Compound & Space group & System & Method & Remark & Result & measured \\
\hline
hafnium titanium germanide HfTiGe & P4/nmm & - & rMS-RPBEl & - & cell volume per atom 17.7 Å³ per atom & - \\
cesium mercury zinc selenide CsHgZnSe2 & Cmme & - & r2SCAN+D4 & - & DOS near E_F (about ±0.2 eV) 0.630 states/eV per atom & - \\
lead vanadium oxide PbVO3 & P2_1/m & - & BEEF-vdW & - & cell volume per atom 16.4 Å³ per atom & PbVO3 (P4mm): volume 13.49 Å³/atom (293 K, diffraction) \\
SrN6 & P21/m & - & DFT-PBEsol & - & cell volume per atom 14.0 Å³ per atom & - \\
cerium zinc nitride Ce3ZnN & P4/mmm & lattice parameters set to La3ZnN values & DFT (LDA) & - & net spin moment 0.00 Bohr magnetons per atom & - \\
MoNi4Pd2Zn intermetallic & P-4m2 & - & MGGAC & - & DOS near E_F (about ±0.2 eV) 0.452 states/eV per atom & - \\
InGaS3 & P61 & -4.5% uniaxial strain along [0001] & DFT-PBEsol & - & conduction-band effective mass 0.21 m_0 & - \\
rubidium lithium magnesium selenide RbLiMgSe2 & I-4m2 & - & SevenNet-0 (machine-learned potential) & - & E_f -1.28 eV/atom & - \\
Sc4SbTeSeS & P2/m & - & DFT-HSE06 & doubtful: it includes the strain energy of another functional's geometry & E_f -1.55 eV/atom & - \\
CrFe5Al4 intermetallic & P4/mmm & - & MACE-MPA-0 (machine-learned potential) & - & cell volume per atom 11.6 Å³ per atom & - \\
Sn4Si3 & R3m & +1% biaxial strain in the (0001) plane & DFT-r2SCAN & - & cell volume per atom 28.7 Å³ per atom & - \\
strontium molybdenum sulfide SrMoS4 & I4_1/amd & (001) biaxial strain, ε = +3% & DFT-PBEsol & - & conduction-band effective mass 0.56 m_0 & - \\
Ta3TiRh4Cu16 intermetallic & P-43m & at a pressure of 8 GPa & BEEF-vdW & - & DOS near E_F (about ±0.4 eV) 0.452 states/eV per atom & - \\
VRe7 intermetallic & P4/mmm & lattice parameters set to VW7 values & DFT-HSE06 & - & C33 408.7 GPa; C44 164.6 GPa; Voigt-Reuss-Hill Poisson ratio ν_VRH 0.285; v_L (polycrystal) 5.023 km s⁻¹; polycrystalline transverse sound velocity 2.756 km s⁻¹; Debye temperature derived from elastic moduli 367.0 K & - \\
barium manganese tungsten oxide BaMnWO6 & P312 & - & PBEsol+DMFT & - & maximum dynamically screened moment of a d shell in the paramagnetic state 2.955 Bohr magnetons; highest instantaneous on-site magnetic moment of the d electrons 3.157 Bohr magnetons & - \\
copper bismuth selenide Cu3BiSe4 & C2/m & - & DFT-HSE06 & - & DOS near E_F (about ±0.2 eV) 0.288 states/eV per atom & - \\
V3Si2C2N3 & R3m & - & SevenNet-l3i5 (machine-learned potential) & - & lowest zone-center optical phonon frequency (negative if imaginary) -328.5 1/cm & - \\
lead tin telluride Pb5SnTe6 & C2/m & - & DFT-r2SCAN & doubtful & conduction-band effective mass 0.15 m_0 & - \\
yttrium aluminum chloride YAlCl6 & C2 & +2% equibiaxial strain in (001), other strain components zero & r2SCAN+D3(BJ) & - & ΔE vs. the undeformed cell 3.365 meV atom⁻¹; mean in-plane stress σ_∥ (positive = tensile) 1.256 GPa & - \\
Ti4C2TeSe & P-6m2 & - & SevenNet-l3i5 (machine-learned potential) & - & cell volume per atom 14.6 Å³ per atom & - \\
Ga3PAs2 & P-3m1 & - & DFT-r2SCAN & - & E_f -0.04 eV/atom & - \\
RuCu3Al5 intermetallic & I-4m2 & - & optB88-vdW & - & DOS near E_F (about ±0.2 eV) 0.458 states/eV per atom & - \\
Nb2MoPt intermetallic & P4/mmm & - & OFR2 & - & cell volume per atom 16.5 Å³ per atom & - \\
VRu3 intermetallic & Pm-3m & - & MACE-MPA-0 (machine-learned potential) & - & E_f -0.07 eV/atom & - \\